{"compound": "intermetallic Zr3Sc3Ru2Rh4", "space_group": "I4/mmm, No. 139", "method": "PBEsol", "density of states within about 0.4 eV of the Fermi level [states/eV per atom]": 0.516, "shear modulus (Hill average) [GPa]": 62.61, "Young's modulus (Hill average) [GPa]": 167.5, "elastic constant C11 [GPa]": 259.8, "elastic constant C12 [GPa]": 132.8, "elastic constant C13 [GPa]": 123.9}
{"compound": "LiZnP", "space_group": "F-43m", "method": "PBEsol", "lattice constant a [Å]": 5.661, "density [g/cm³]": 3.782, "mean distance to the nearest neighbour [Å]": 2.451, "experiment": "a = 5.751 Å (powder, X-ray diffraction)"}
{"compound": "indium gallium aluminum arsenide (InGa2Al3As6)", "space_group": "P3m1, No. 156", "system": "under biaxial strain of +4.5% in the (0001) plane", "method": "HSE06", "lattice constant a [Å]": 4.239, "lattice constant c [Å]": 19.71, "density [g/cm³]": 4.248, "mean distance to the nearest neighbour [Å]": 2.496, "shortest distance from Ga to its first shell of neighbours [Å]": 2.483, "longest distance from Ga to its first shell of neighbours [Å]": 2.564}
{"compound": "AlGa3PAs3", "space_group": "Pmm2, No. 25", "method": "GFN1-xTB (tight binding)", "volume [Å³ per atom]": 23.1}
{"compound": "LaTlSSe", "space_group": "P-6m2", "method": "optB88-vdW", "energy of formation [eV per atom]": -1.61}
{"compound": "Zn4Cu2GeSi", "space_group": "P-6m2, No. 187", "system": "constrained to the Rh2Zn4GeSi lattice", "method": "r²SCAN", "mean distance to the nearest neighbour [Å]": 2.497, "mean distance from the Cu site to its 11 nearest neighbours [Å]": 2.634}
{"compound": "titanium vanadium chromium nitride (Ti3V2CrN6)", "space_group": "C2/m, No. 12", "method": "r2SCAN+rVV10", "net moment [μB per atom]": 0.38}
{"compound": "HfK2TeO6", "space_group": "Fm-3m, No. 225", "system": "+2.4% [001] uniaxial strain", "method": "r²SCAN", "remark": "without LO-TO splitting", "top optical phonon [cm⁻¹]": 833}
{"compound": "Sb2CrO2Te3", "space_group": "I4/mmm, No. 139", "method": "PBEsol", "transverse speed of sound in a polycrystal [km/s]": 1.718, "elastic Debye temperature [K]": 210.1}
{"compound": "Rb2GeF4Br2", "space_group": "I4/mmm, No. 139", "method": "HSE12s", "volume [Å³ per atom]": 25.4}
{"compound": "strontium orthogermanate", "space_group": "P2_1/m, No. 11", "system": "P = 2 GPa", "method": "r²SCAN", "longest distance from O to its first shell of neighbours [Å]": 1.762, "change in volume [%]": -3.192}
{"compound": "indium(II) sulfide", "space_group": "I4/mmm, No. 139", "method": "optB88-vdW", "remark": "doubtful: it includes the strain energy of another functional's geometry", "energy relative to the Pnnm structure [meV/atom]": 25.70}
{"compound": "magnesium thallium oxide (MgTl2O2)", "space_group": "R-3m, No. 166", "method": "HSEsol", "calculated smallest direct gap [eV]": 1.589}
{"compound": "intermetallic HfPd2Au", "space_group": "Fmmm, No. 69", "method": "HSE06", "calculated band gap [eV]": 0.00}
{"compound": "ScLiSTe", "space_group": "P3m1, No. 156", "method": "PBEsol", "mean electron mass [electron masses]": 1.20}
{"compound": "GaCdSbS", "space_group": "R3m, No. 160", "system": "under biaxial strain of -0.8% in the (11-20) plane", "method": "HSE06", "strain normal to the (11-20) plane [%]": 0.523}